Relaxed structures from a DFT study of interstitial Mg in Sb2S3 (Pnma)

They can include metastable forms and reference structures, such as a clean host or a free molecule. Learned potentials proposed many of the starting structures, and made any amorphous part.

A periodic cell (MgS72Sb48, charge +2), relaxed in r2SCAN+rVV10:
121
Lattice="0 11.4668 -11.2231 0 -11.4668 -11.2231 -11.522 0 -11.2231" pbc="T T T"
S -11.514 -0.554 -29.796
Sb -11.506 3.272 -29.626
Sb -9.417 -1.212 -27.937
Sb -11.509 -4.607 -27.27
S -7.703 1.436 -27.017
S -11.504 -2.33 -26.263
S -7.675 -2.284 -26.312
Sb -9.62 2.531 -25.733
S -9.574 -5.224 -25.519
S -9.574 6.279 -25.531
S -5.767 0.52 -24.267
S -9.603 0.513 -24.216
Sb -9.579 -3.216 -23.966
Sb -5.742 -3.188 -23.941
S -7.679 3.437 -23.457
S -11.519 3.432 -23.448
S -11.51 7.173 -22.751
S -7.669 -4.311 -22.715
S -7.679 7.155 -22.714
Sb -11.467 -10.293 -22.633
Sb -3.894 1.174 -22.629
Sb -7.708 1.191 -22.434
Sb -9.567 -6.917 -21.715
Sb -5.78 4.55 -21.718
Sb -9.605 4.555 -21.702
S -9.595 -1.456 -21.378
S -5.769 -1.486 -21.358
S -1.913 -1.541 -21.392
S -9.578 9.982 -21.354
S -9.608 -9.176 -20.726
S -9.586 2.281 -20.709
S -5.744 2.291 -20.728
S -1.915 2.396 -20.728
Sb -7.698 -2.569 -20.093
Sb -3.905 -2.609 -20.05
Sb -11.442 8.856 -20.05
Sb -7.645 8.897 -20.091
S -7.677 -6.254 -19.951
S -11.516 -6.204 -19.959
S -7.674 5.211 -19.952
S -3.834 5.26 -19.96
S -3.844 -6.262 -19.941
S -11.506 5.206 -19.942
Mg -1.914 0.242 -19.767
S -3.835 -0.554 -18.574
S -7.701 -0.53 -18.573
S -7.64 10.935 -18.57
Sb -7.694 -8.274 -18.444
Sb -11.509 3.188 -18.418
Sb -7.656 3.194 -18.442
Sb -3.842 3.272 -18.402
S -1.913 -3.482 -17.759
S -9.615 -3.437 -17.815
S -5.745 -3.42 -17.827
S -5.732 8.03 -17.811
S -9.602 8.05 -17.825
S -5.775 -7.188 -17.155
S -1.914 -7.177 -17.16
S -9.577 4.281 -17.154
S -9.588 -7.139 -17.149
S -5.763 4.329 -17.15
S -1.914 4.338 -17.134
Sb -9.66 -1.143 -16.885
Sb -5.673 10.325 -16.88
Sb -5.922 -1.216 -16.717
Sb -1.907 -1.294 -16.618
Sb -11.51 -4.563 -16.093
Sb -3.838 6.904 -16.093
Sb -7.698 -4.593 -16.039
Sb -3.835 -4.61 -16.046
Sb -7.65 6.873 -16.038
S -3.848 -9.999 -15.819
S -7.651 1.436 -15.795
S -3.826 1.449 -15.797
S -11.503 1.468 -15.821
S -0.006 1.45 -15.797
S -7.67 -2.283 -15.092
S -3.819 9.16 -15.065
S -3.843 -2.332 -15.041
Sb -5.777 -8.902 -14.578
Sb -1.915 -8.896 -14.565
Sb -9.577 2.566 -14.577
Sb -5.736 2.531 -14.513
Sb -1.915 2.541 -14.531
S -5.775 -5.226 -14.297
S -1.913 -5.229 -14.302
S -1.912 6.209 -14.325
S -5.774 6.28 -14.308
S -1.916 -10.957 -13.086
S -9.589 0.52 -13.043
S -5.753 0.515 -12.992
S -1.917 0.512 -13.005
Sb -1.912 8.232 -12.89
Sb -1.913 -3.184 -12.779
Sb -9.603 -3.188 -12.719
Sb -5.768 -3.219 -12.745
S -3.829 -7.998 -12.28
S 0 -7.997 -12.281
S -7.673 3.439 -12.233
S -3.834 3.431 -12.223
S -3.822 -4.299 -11.512
S -0.003 -4.3 -11.512
S -3.833 7.173 -11.528
Sb -3.829 1.159 -11.252
Sb -0.008 1.16 -11.252
Sb -7.653 1.193 -11.21
Sb -1.912 -6.786 -10.484
Sb -1.914 4.548 -10.467
Sb -5.745 4.556 -10.48
S -5.753 -1.455 -10.154
S -1.914 -1.444 -10.164
S -5.768 2.283 -9.486
S -1.915 2.287 -9.477
Sb -3.825 -2.551 -8.9
Sb 0 -2.553 -8.9
S -3.812 -0.514 -7.383
S -0.012 -0.516 -7.382
Sb -3.84 3.186 -7.195
S -1.912 -3.438 -6.588
Sb -1.908 -1.177 -5.58
S -0.004 -2.304 -3.847

A periodic cell (MgS72Sb48), relaxed in r2SCAN+rVV10:
121
Lattice="0 11.4668 -11.2231 0 -11.4668 -11.2231 -11.522 0 -11.2231" pbc="T T T"
S -11.43 -0.48 -29.861
Sb -11.478 3.159 -29.511
Sb -9.507 -1.117 -28.172
Sb -11.402 -4.484 -27.471
S -7.661 1.405 -27.035
S -11.487 1.463 -26.984
S -7.617 -2.31 -26.34
Sb -9.554 2.545 -25.769
S -9.529 -5.22 -25.585
S -9.571 6.271 -25.52
S -9.563 0.524 -24.231
S -5.744 0.498 -24.234
Sb -9.502 -3.195 -24.07
Sb -5.698 -3.176 -24.036
S -11.512 3.387 -23.492
S -7.627 3.456 -23.429
S -11.368 -4.314 -22.772
S -7.606 -4.284 -22.779
S -7.822 7.171 -22.658
Sb -7.707 1.149 -22.546
Sb -3.886 1.107 -22.43
Sb -11.499 1.193 -22.346
Sb -9.536 -6.899 -21.704
Sb -9.627 4.577 -21.694
Sb -5.82 4.524 -21.528
S -9.615 10.041 -21.462
S -9.519 -1.404 -21.428
S -5.695 -1.418 -21.402
S -1.917 -1.435 -21.386
S -9.597 -9.177 -20.725
S -5.704 2.241 -20.671
S -9.609 2.263 -20.729
S -1.938 2.254 -20.661
Sb -7.821 8.604 -20.495
Sb -11.4 -2.52 -20.124
Sb -7.634 -2.489 -20.138
Sb -3.805 -2.536 -20.11
S -7.659 -6.253 -19.976
S -11.502 5.235 -19.966
S -11.493 -6.284 -19.891
S -7.685 5.135 -19.898
S -3.826 5.218 -19.836
S -11.433 -0.524 -18.589
S -7.625 -0.512 -18.58
S -3.797 -0.533 -18.58
S -7.68 10.82 -18.629
Sb -7.623 -8.321 -18.548
Sb -3.788 3.147 -18.388
Sb -7.711 3.102 -18.27
S -1.805 -3.392 -17.924
S -5.676 8.006 -17.857
S -9.544 -3.429 -17.822
S -5.744 -3.44 -17.837
S -9.611 7.976 -17.795
S -5.725 -7.25 -17.229
S -1.928 -7.206 -17.203
S -9.571 -7.18 -17.139
S -5.761 4.248 -17.116
S -9.589 4.28 -17.14
S -1.889 4.273 -17.105
Sb -5.779 10.3 -16.907
Sb -9.473 -1.163 -16.797
Sb -5.693 -1.186 -16.776
Sb -1.875 -1.182 -16.824
Sb -7.726 -4.514 -16.198
Sb -3.91 -4.608 -16.096
Sb -3.842 6.934 -16.116
Sb -7.63 6.864 -16.032
Sb -11.458 -4.63 -15.927
S -3.821 -10.066 -15.813
S -11.515 1.414 -15.808
S -7.688 1.481 -15.779
S -3.845 1.486 -15.777
S -3.762 -2.29 -15.176
S -7.632 -2.295 -15.119
S -0.014 -2.349 -15.052
S -3.771 9.166 -15.105
Sb -5.744 -8.957 -14.585
Sb -1.912 -8.957 -14.563
Sb -5.735 2.656 -14.591
S -5.726 -5.219 -14.463
Sb -9.646 2.552 -14.512
Sb -1.923 2.553 -14.431
S -1.873 6.226 -14.293
S -5.695 6.25 -14.333
S -2.011 -5.253 -14.224
S -1.873 0.395 -13.112
S -5.852 0.554 -13.092
S -1.921 -10.979 -13.02
Mg -4.028 -5.837 -12.96
S -9.631 0.529 -13.005
Sb -1.9 8.263 -12.799
Sb -9.595 -3.155 -12.688
Sb -1.747 -3.172 -12.744
S -3.779 -8.127 -12.309
Sb -5.121 -2.199 -12.32
S -3.809 3.326 -12.252
S -0.023 -8.022 -12.222
S -7.707 3.441 -12.239
Sb -3.845 0.6 -11.537
S -3.814 7.173 -11.534
S -0.012 7.176 -11.512
Sb -0.041 -10.316 -11.323
S -3.676 -4.126 -11.337
Sb -7.744 1.218 -11.142
Sb -1.976 4.451 -10.613
Sb -5.685 4.468 -10.548
Sb -1.821 -6.929 -10.311
S -1.806 -1.502 -10.108
S -5.867 -1.467 -10.046
S -5.805 2.26 -9.458
S -1.844 2.261 -9.473
Sb -0.019 8.947 -8.881
S -3.816 5.141 -8.793
Sb -3.658 -2.58 -8.587
S -3.816 -0.452 -7.379
Sb -3.814 3.141 -7.253
Sb -0.038 3.193 -7.308
S -1.899 -3.383 -6.719
Sb -1.801 -1.152 -5.598
S -0.001 -2.288 -3.901

A periodic cell (MgS72Sb48, charge +1, atomic moments summing to 0.5 μB), relaxed in r2SCAN+rVV10:
121
Lattice="0 11.4668 -11.2231 0 -11.4668 -11.2231 -11.522 0 -11.2231" pbc="T T T"
S -11.486 -0.475 -29.788
Sb -11.487 3.242 -29.718
Sb -9.539 -1.143 -28.066
Sb -11.479 -4.521 -27.275
S -7.702 1.454 -27.025
S -7.665 -2.272 -26.291
Sb -9.63 2.59 -25.809
S -9.621 -5.176 -25.498
S -9.477 6.227 -25.353
S -5.793 0.548 -24.214
S -9.6 0.583 -24.23
Sb -9.597 -3.162 -23.982
Sb -5.793 -3.149 -23.94
S -11.52 -8.035 -23.481
S -7.712 3.48 -23.433
S -7.765 -4.266 -22.641
S -7.582 7.196 -22.646
S -11.487 7.251 -22.646
Sb -11.511 1.224 -22.461
Sb -7.709 1.176 -22.479
Sb -3.868 1.162 -22.459
Sb -9.413 -6.909 -21.813
Sb -5.971 4.569 -21.808
Sb -9.704 4.627 -21.634
S -9.602 -1.359 -21.33
S -5.822 -1.399 -21.289
S -1.933 -1.398 -21.312
S -9.589 10.076 -21.327
S -1.933 2.309 -20.762
S -9.635 -9.101 -20.671
S -9.646 2.328 -20.711
S -5.778 2.339 -20.713
Sb -7.625 8.952 -20.201
Sb -7.724 -2.528 -20.064
Sb -3.859 -2.51 -20.061
Sb -11.514 8.961 -20.076
S -3.892 5.201 -19.988
S -7.649 -6.251 -19.943
S -3.84 -6.241 -19.897
S -7.73 5.221 -19.945
S -3.862 -0.476 -18.55
S -7.748 -0.525 -18.5
S -7.606 10.935 -18.55
Sb -7.674 -8.285 -18.419
Sb -7.717 3.186 -18.422
Sb -3.893 3.21 -18.439
S -5.777 -3.419 -17.772
S -1.913 -3.389 -17.814
S -9.586 8.029 -17.775
S -9.667 -3.487 -17.691
S -5.683 7.957 -17.727
S -9.585 -7.167 -17.174
S -5.801 4.298 -17.165
S -1.955 4.409 -17.213
S -5.768 -7.166 -17.131
S -1.934 -7.15 -17.119
S -9.615 4.306 -17.14
Sb -5.751 -1.144 -16.806
Sb -1.897 -1.134 -16.823
Sb -5.722 10.238 -16.818
Sb -9.582 -1.23 -16.735
Sb -7.647 6.936 -16.061
Sb -7.655 -4.547 -15.983
Sb -3.849 -4.527 -16.001
S -3.855 -10.006 -15.769
Sb -11.465 -4.601 -15.763
S -7.686 1.462 -15.803
S -3.855 1.521 -15.779
S -0.026 1.522 -15.795
Sb -3.874 6.882 -15.767
S -0.001 -2.263 -15.05
S -3.82 -2.243 -15.059
S -7.684 -2.263 -15.029
S -11.451 -2.343 -14.784
S -3.89 9.154 -14.831
Sb -5.793 -8.903 -14.555
Sb -5.775 2.606 -14.578
Sb -1.933 -8.905 -14.499
Sb -9.598 2.546 -14.531
Sb -1.931 2.577 -14.423
S -1.923 -5.186 -14.263
S -5.716 -5.145 -14.236
S -5.852 6.243 -14.154
S -1.924 6.213 -14.068
S -1.927 -10.943 -12.978
S -9.593 0.529 -12.994
S -5.79 0.6 -12.997
S -1.926 0.551 -13.003
Sb -1.883 -3.11 -12.87
Sb -9.6 -3.139 -12.733
Sb -5.771 -3.076 -12.673
Sb -1.933 8.331 -12.694
S -3.86 -8.039 -12.265
S -7.684 3.476 -12.201
S -3.833 3.473 -12.228
S -0.03 3.486 -12.237
S -3.786 -4.169 -11.462
S -0.023 -4.192 -11.486
S -3.9 7.251 -11.411
Sb -0.004 -10.309 -11.24
Sb -7.642 1.127 -11.242
Sb -3.85 1.221 -11.204
Sb -1.935 -6.984 -10.702
Sb -1.949 4.598 -10.476
Sb -5.702 4.614 -10.419
S -5.877 -1.322 -10.257
S -1.876 -1.286 -10.242
S -5.742 2.309 -9.492
S -1.933 2.326 -9.496
Sb -3.615 -2.657 -9.109
Sb -0.066 -2.483 -9.012
S -0.025 -6.197 -8.755
S -0.04 5.234 -8.674
Mg -1.984 -5.202 -7.734
S -3.751 -0.615 -7.36
S -0.057 -0.525 -7.324
Sb -3.839 3.192 -7.143
Sb -0.021 3.198 -7.146
S -1.863 -3.447 -6.125
Sb -1.931 -1.006 -5.662
S -0.008 1.467 -4.55

A periodic cell (MgS72Sb48, charge +2), relaxed in r2SCAN+rVV10:
121
Lattice="0 11.4668 -11.2231 0 -11.4668 -11.2231 -11.522 0 -11.2231" pbc="T T T"
Sb -9.559 -1.162 -28.086
Sb -11.511 -4.587 -27.28
S -7.759 1.473 -27.126
S -11.499 -2.312 -26.287
S -7.676 -2.288 -26.304
Sb -9.638 2.568 -25.795
S -9.585 -5.212 -25.521
S -9.622 6.251 -25.527
S -5.819 0.468 -24.577
S -9.626 0.515 -24.285
Sb -5.767 -3.195 -24.068
Sb -9.59 -3.197 -23.985
S -7.649 3.409 -23.507
Sb -3.857 1.071 -23.235
S -11.518 -4.309 -22.732
S -7.654 -4.255 -22.731
S -7.697 7.151 -22.735
Sb -11.462 -10.3 -22.52
Sb -7.782 1.161 -22.527
Sb -9.645 -6.921 -21.771
Sb -9.59 4.536 -21.78
Sb -5.751 4.492 -21.68
S -9.58 -1.437 -21.378
S -9.625 10.03 -21.379
S -5.644 -1.388 -21.32
S -2.032 -1.391 -21.322
S -9.675 -9.222 -20.805
S -9.556 2.236 -20.813
S -5.817 2.226 -20.673
S -1.905 2.225 -20.672
Mg -3.866 0.645 -20.465
Sb -3.836 -2.721 -20.141
Sb -11.515 -2.545 -20.132
Sb -7.665 -2.486 -20.06
Sb -7.688 8.921 -20.13
S -7.748 -6.272 -20.01
S -3.85 -6.258 -19.991
S -11.481 5.19 -20.016
S -7.659 5.167 -20.006
S -3.86 5.199 -19.933
S -7.679 -0.486 -18.558
S -0.006 -0.491 -18.554
S -7.678 10.948 -18.616
Sb -7.741 -8.273 -18.462
S -3.841 -0.711 -18.481
Sb -11.478 3.194 -18.457
Sb -7.671 3.175 -18.422
Sb -0.032 3.176 -18.426
Sb -3.853 3.264 -18.304
S -9.593 -3.43 -17.86
S -9.614 8.038 -17.852
S -5.788 -3.453 -17.778
S -1.895 -3.452 -17.775
S -5.764 8.03 -17.839
S -5.799 -7.182 -17.245
S -1.898 -7.179 -17.243
S -9.639 -7.141 -17.197
S -9.587 4.333 -17.197
S -5.799 4.334 -17.136
S -1.913 4.336 -17.137
Sb -9.641 -1.165 -16.867
Sb -5.751 10.301 -16.867
Sb -5.848 -1.224 -16.706
Sb -1.831 -1.222 -16.702
Sb -7.694 -4.59 -16.062
Sb -7.686 6.917 -16.063
Sb -3.842 6.92 -16.103
S -3.848 -9.923 -15.958
Sb -3.841 -4.587 -16.049
S -11.467 1.472 -15.898
S -7.683 1.456 -15.799
S -3.86 1.466 -15.811
S -0.031 1.459 -15.803
S -7.711 -2.315 -15.07
S -3.845 -2.324 -15.051
S -3.844 9.171 -15.099
Sb -5.816 -8.823 -14.761
Sb -1.892 -8.819 -14.758
Sb -9.595 2.568 -14.567
Sb -5.77 2.552 -14.517
Sb -1.95 2.554 -14.524
S -5.776 -5.24 -14.319
S -1.91 -5.24 -14.316
S -5.758 6.252 -14.324
S -1.925 6.255 -14.326
S -1.879 -10.99 -13.341
S -9.605 0.522 -13.05
S -5.762 0.504 -13.032
S -1.952 0.507 -13.036
Sb -9.627 -3.205 -12.765
Sb -5.772 -3.224 -12.765
Sb -1.926 -3.222 -12.765
Sb -1.924 8.271 -12.841
S -3.852 -8.027 -12.478
S -0.063 -8.053 -12.276
S -7.698 3.423 -12.259
S -3.857 3.425 -12.25
S -0.014 3.417 -12.271
S -3.847 -4.331 -11.522
S -3.842 7.196 -11.53
S -0.034 7.205 -11.508
Sb -7.666 1.144 -11.293
Sb -0.045 1.139 -11.299
Sb -3.858 1.157 -11.258
Sb -1.962 -6.975 -10.458
Sb -5.789 4.557 -10.517
Sb -1.92 4.555 -10.518
S -5.769 -1.459 -10.181
S -1.919 -1.456 -10.181
S -5.787 2.288 -9.517
S -1.917 2.283 -9.526
Sb -3.84 -2.544 -8.911
S -0.055 -6.293 -8.776
Sb -0.011 8.978 -8.84
S -3.846 -0.519 -7.401
S -0.01 -0.517 -7.394
Sb -3.846 3.159 -7.295
S -1.924 -3.438 -6.618
Sb -1.929 -1.166 -5.647
Sb 0 -4.553 -4.845
S -0.01 -2.288 -3.868

A periodic cell (MgS72Sb48, charge +2), relaxed in r2SCAN+rVV10:
121
Lattice="0 11.4668 -11.2231 0 -11.4668 -11.2231 -11.522 0 -11.2231" pbc="T T T"
Sb -9.582 -1.149 -28.113
S -7.674 1.456 -26.925
S -7.646 -2.284 -26.39
S -9.586 -5.031 -25.675
Sb -9.634 2.583 -25.637
S -9.61 6.25 -25.498
S -9.624 0.524 -24.179
Sb -5.788 -3.237 -24.088
S -5.735 0.548 -24.148
Sb -9.599 -3.031 -24.01
Mg -9.69 -6.399 -23.7
S -7.699 3.454 -23.42
S -11.393 -4.365 -22.837
S -7.78 -4.337 -22.826
S -7.679 7.2 -22.738
Sb -7.713 1.179 -22.431
Sb -3.859 1.197 -22.383
Sb -9.639 4.569 -21.691
Sb -5.828 4.595 -21.642
S -9.591 -1.467 -21.4
S -5.791 -1.467 -21.417
S -1.937 -1.419 -21.413
S -9.605 10.063 -21.402
Sb -9.623 -6.801 -20.921
S -9.637 2.305 -20.697
S -5.783 2.314 -20.679
S -1.906 2.323 -20.648
S -9.628 -9.171 -20.458
Sb -3.86 -2.534 -20.165
Sb -7.668 8.949 -20.173
Sb -11.513 -2.545 -20.08
Sb -7.677 -2.545 -20.097
S -3.858 -6.258 -19.89
S -7.73 5.219 -19.911
S -3.882 5.221 -19.881
S -7.651 -6.198 -19.592
S -11.506 -0.526 -18.607
S -7.681 -0.533 -18.595
S -3.864 -0.527 -18.618
S -0.018 -0.5 -18.604
S -7.663 10.97 -18.619
Sb -7.723 3.169 -18.428
Sb -3.891 3.169 -18.371
Sb -7.667 -8.37 -18.173
Sb -0.063 3.102 -18.186
S -1.95 -3.426 -17.851
S -5.728 8.043 -17.872
S -9.6 8.055 -17.889
S -5.765 -3.458 -17.827
S -9.601 -3.447 -17.817
S -1.934 -7.202 -17.145
S -9.637 4.248 -17.136
S -5.816 4.276 -17.143
S -9.621 -7.265 -16.974
S -5.713 -7.204 -17.038
S -2.017 4.266 -17.038
Sb -5.751 -1.186 -16.873
Sb -1.909 -1.15 -16.856
Sb -5.737 10.32 -16.879
Sb -9.598 -1.2 -16.81
Sb -0.07 -4.519 -16.237
Sb -7.564 6.954 -16.243
Sb -3.885 -4.578 -16.059
Sb -3.777 6.894 -16.055
Sb -11.499 -4.57 -16.045
Sb -7.692 -4.579 -16.031
S -7.696 1.399 -15.804
S -3.844 -10.076 -15.748
S -3.908 1.407 -15.739
S -0.058 1.46 -15.696
S -0.017 -2.29 -15.161
S -7.687 -2.304 -15.069
S -3.84 9.165 -15.08
S -3.816 -2.322 -15.046
Sb -9.644 2.476 -14.65
Sb -5.732 -8.927 -14.495
Sb -1.927 -8.922 -14.516
Sb -2.01 2.543 -14.487
Sb -5.827 2.568 -14.519
S -1.907 -5.259 -14.377
S -5.758 6.23 -14.379
S -5.771 -5.223 -14.295
S -1.918 6.25 -14.294
S -9.641 0.538 -13.013
S -1.907 -10.918 -12.937
Sb -1.91 -3.252 -12.896
S -2.015 0.543 -12.935
S -5.844 0.567 -12.942
Sb -9.61 -3.176 -12.775
Sb -5.755 -3.18 -12.795
Sb -1.94 8.285 -12.784
S -0.09 -7.975 -12.275
S -7.695 3.517 -12.27
S -0.046 3.447 -12.208
S -3.804 -7.974 -12.125
S -3.94 3.492 -12.137
S -3.811 -4.291 -11.556
S -3.88 7.176 -11.547
S -0.017 7.197 -11.513
Sb -0.017 -10.236 -11.266
Sb -7.76 1.249 -11.267
Sb -3.93 1.189 -11.169
Sb -0.073 1.174 -11.216
Sb -2.04 -6.9 -10.412
Sb -5.711 4.569 -10.429
Sb -1.926 4.592 -10.42
S -1.875 -1.483 -10.202
S -5.742 -1.426 -10.202
S -5.838 2.32 -9.451
S -1.953 2.308 -9.463
Sb -3.805 -2.543 -8.956
Sb -0.004 8.952 -8.941
S -0.023 5.218 -8.687
S -0.068 -6.191 -8.359
S -3.813 -0.527 -7.418
Sb -3.843 3.159 -7.15
Sb -0.022 3.165 -7.213
S -1.905 -3.451 -6.632
Sb -1.919 -1.191 -5.651
S -0.055 1.387 -4.586
S -0.003 -2.299 -3.853

A periodic cell (MgS72Sb48), relaxed in r2SCAN+rVV10:
121
Lattice="0 11.4668 -11.2231 0 -11.4668 -11.2231 -11.522 0 -11.2231" pbc="T T T"
Sb -10.5 1.855 -29.004
Sb -9.563 -1.261 -28.087
S -7.545 1.449 -26.928
S -11.513 1.288 -26.782
S -7.652 -2.335 -26.33
S -9.576 -5.25 -25.54
Sb -9.433 2.548 -25.486
S -9.626 6.23 -25.545
S -9.545 0.432 -24.199
S -5.656 0.498 -24.184
Sb -9.586 -3.19 -24.086
Sb -5.756 -3.231 -24.035
S -7.675 3.349 -23.531
S -11.495 3.38 -23.525
S -7.67 -4.294 -22.753
S -7.721 7.154 -22.755
Sb -3.855 1.158 -22.491
Sb -7.677 1.136 -22.391
Sb -11.502 -10.211 -22.334
Sb -9.6 4.521 -21.717
Sb -9.603 -6.795 -21.598
Sb -5.679 4.59 -21.597
S -5.735 -1.462 -21.383
S -1.915 -1.473 -21.393
S -9.574 -1.448 -21.408
S -9.629 9.991 -21.373
S -9.593 2.241 -20.757
S -9.574 -9.115 -20.708
S -5.815 2.285 -20.72
S -1.862 2.47 -20.588
Sb -7.676 -2.575 -20.16
S -11.472 -5.95 -20.067
Sb -3.838 -2.573 -20.119
Sb -7.686 8.855 -20.11
S -3.795 -6.293 -19.973
S -11.513 5.148 -19.987
S -7.616 -6.271 -19.887
S -7.73 5.182 -19.933
S -3.912 5.217 -19.874
Mg -0.683 3.698 -18.757
S -0.047 -0.701 -18.578
S -3.832 -0.561 -18.588
S -7.677 -0.55 -18.621
S -7.695 10.888 -18.615
Sb -7.746 3.164 -18.414
Sb -7.555 -8.277 -18.276
Sb -4.007 3.167 -18.284
S -9.622 -3.466 -17.872
S -5.762 7.996 -17.867
S -5.769 -3.477 -17.834
S -1.943 -3.509 -17.788
S -9.597 7.924 -17.834
S -1.871 -7.187 -17.166
S -9.48 -7.287 -17.103
S -5.587 -7.152 -17.096
S -9.649 4.261 -17.144
S -5.919 4.284 -17.091
S -2.225 4.271 -16.998
Sb -9.614 -1.198 -16.889
Sb -5.786 -1.208 -16.858
Sb -5.75 10.259 -16.875
Sb -1.959 -1.236 -16.821
Sb -7.694 -4.6 -16.06
Sb -3.859 -4.592 -16.081
Sb -0.016 -4.619 -16.051
Sb -7.678 6.861 -16.096
Sb -3.826 6.886 -16.077
S -3.759 -10.071 -15.807
S -3.92 1.4 -15.778
S -7.748 1.39 -15.743
S -11.521 -2.331 -15.121
S -7.708 -2.322 -15.105
S -3.888 -2.33 -15.072
S -3.834 9.17 -15.095
S -0.007 -2.363 -15.048
Sb -2.025 2.575 -14.574
Sb -1.895 -8.974 -14.506
Sb -5.642 -8.943 -14.513
Sb -9.623 2.5 -14.498
Sb -5.837 2.504 -14.452
S -5.807 -5.243 -14.309
S -1.948 -5.247 -14.303
S -5.752 6.219 -14.312
S -1.914 6.243 -14.327
S -5.804 0.465 -12.985
S -1.948 0.505 -13.047
S -1.895 -10.935 -12.937
Sb -1.938 -3.173 -12.865
S -9.669 0.54 -12.912
Sb -9.599 -3.2 -12.824
Sb -5.793 -3.219 -12.796
Sb -1.946 8.279 -12.838
S -3.86 3.396 -12.273
S -3.803 -8.011 -12.167
S -0.017 -7.955 -12.153
S -7.662 3.411 -12.249
S 0 -4.217 -11.606
S -3.869 -4.289 -11.544
S -3.821 7.163 -11.543
S -0.012 7.182 -11.54
Sb -3.866 1.128 -11.27
Sb -0.045 1.118 -11.306
Sb -7.691 1.182 -11.192
Sb -1.871 -6.81 -10.541
Sb -5.785 4.533 -10.488
Sb -1.938 4.52 -10.503
S -5.792 -1.479 -10.159
S -1.94 -1.444 -10.203
S -1.904 2.243 -9.553
S -5.732 2.264 -9.516
Sb -3.844 -2.573 -8.95
Sb -0.01 8.784 -9.043
Sb 0.001 -2.526 -8.933
S -3.841 -0.554 -7.403
S -0.007 -0.51 -7.405
Sb 0.001 3.147 -7.193
Sb -3.774 3.171 -7.187
S -1.919 -3.475 -6.638
Sb -1.93 -1.2 -5.656
Sb -0.01 -4.584 -4.891
S -0.002 1.396 -4.553

A periodic cell (MgS72Sb48), relaxed in r2SCAN+rVV10:
121
Lattice="0 11.4668 -11.2231 0 -11.4668 -11.2231 -11.522 0 -11.2231" pbc="T T T"
S -11.469 -0.473 -29.829
Sb -11.511 3.155 -29.712
Sb -9.543 -1.148 -28.088
Sb -11.517 -4.549 -27.335
S -11.516 1.419 -27.033
S -7.682 1.444 -26.996
S -7.691 -2.311 -26.337
Sb -9.618 2.558 -25.79
S -9.622 -5.209 -25.57
S -9.599 6.253 -25.549
S -9.622 0.526 -24.247
S -5.775 0.534 -24.212
Sb -9.637 -3.182 -24.054
Sb -5.806 -3.206 -23.965
S -11.506 -7.944 -23.468
S -7.706 3.449 -23.467
S -7.758 -4.284 -22.773
S -7.602 7.139 -22.759
S -11.445 7.199 -22.689
Sb -11.478 -10.222 -22.478
Sb -7.729 1.174 -22.495
Sb -3.909 1.216 -22.413
Sb -9.596 -6.87 -21.73
Sb -9.604 4.559 -21.696
Sb -5.757 4.587 -21.715
S -9.637 -1.431 -21.419
S -5.806 -1.418 -21.405
S -9.527 9.986 -21.384
S -1.893 -1.297 -21.23
S -9.566 -9.146 -20.743
S -9.627 2.289 -20.705
S -5.81 2.315 -20.716
S -1.931 2.34 -20.7
Sb -3.936 -2.567 -20.145
Sb -7.735 -2.525 -20.124
Sb -7.606 8.93 -20.122
S -11.502 -6.253 -19.956
Sb -11.403 8.918 -19.983
S -3.829 -6.301 -19.902
S -7.684 -6.239 -19.925
S -7.701 5.217 -19.939
S -3.86 5.215 -19.947
S -7.702 -0.49 -18.634
S -3.85 -0.508 -18.647
S -7.626 10.95 -18.596
Sb -11.477 3.13 -18.453
Sb -3.854 3.147 -18.495
Sb -7.69 -8.266 -18.441
Sb -7.685 3.194 -18.429
S -9.579 -3.43 -17.896
S -5.777 -3.423 -17.897
S -1.904 -3.42 -17.904
S -9.6 8.067 -17.909
S -5.76 8.009 -17.845
S -9.615 -7.203 -17.155
S -5.758 -7.213 -17.16
S -1.92 4.195 -17.246
S -9.615 4.274 -17.164
S -5.766 4.265 -17.163
S -1.931 -7.263 -17.142
Sb -9.616 -1.184 -16.878
Sb -5.781 -1.155 -16.897
Sb -1.933 -1.17 -16.884
Sb -5.701 10.249 -16.823
Sb -3.815 6.835 -16.16
Sb -7.721 -4.553 -16.1
Sb -3.868 -4.556 -16.12
Sb -7.62 6.873 -16.044
S -3.848 -10.043 -15.795
S -3.851 1.415 -15.823
S -7.688 1.458 -15.778
S -11.511 -2.349 -15.164
S -3.836 -2.284 -15.16
S -7.673 -2.286 -15.137
S -0.007 -2.288 -15.135
S -3.788 9.07 -15.102
Sb -1.922 -8.768 -14.809
Sb -1.929 2.508 -14.563
Sb -5.747 2.553 -14.566
S -1.907 5.944 -14.559
Sb -5.771 -8.917 -14.509
Sb -9.587 2.589 -14.508
S -5.747 -5.208 -14.371
S -1.929 -5.203 -14.379
S -5.766 6.234 -14.323
S -1.975 -10.787 -12.958
S -5.754 0.524 -13.026
S -1.928 0.495 -13.024
S -9.602 0.56 -13.014
Sb -5.747 -3.2 -12.813
Sb -1.925 -3.188 -12.836
Sb -9.58 -3.195 -12.714
Mg -2.17 7.271 -12.651
Sb -1.038 9.747 -12.353
S -7.668 3.445 -12.265
S -3.861 -8 -12.208
S -3.839 3.443 -12.223
S -0.025 3.439 -12.229
S -3.826 -4.301 -11.571
S -0.025 -4.283 -11.566
Sb -7.669 1.182 -11.273
Sb -3.858 1.154 -11.285
Sb -0.018 1.157 -11.282
S -4.147 7.112 -11.324
Sb -1.918 -6.871 -10.492
Sb -5.739 4.545 -10.459
Sb -1.912 4.513 -10.421
S -5.72 -1.43 -10.207
S -1.928 -1.438 -10.191
S -5.753 2.257 -9.463
S -1.921 2.259 -9.463
Sb -3.828 -2.535 -8.92
Sb -0.01 -2.527 -8.915
S -0.022 5.189 -8.688
S -3.834 -0.547 -7.372
S -0.022 -0.534 -7.384
Sb -3.9 3.105 -7.232
S -1.926 -3.495 -6.639
Sb -1.925 -1.255 -5.583
Sb 0.001 -4.658 -4.859
S -0.001 1.433 -4.559
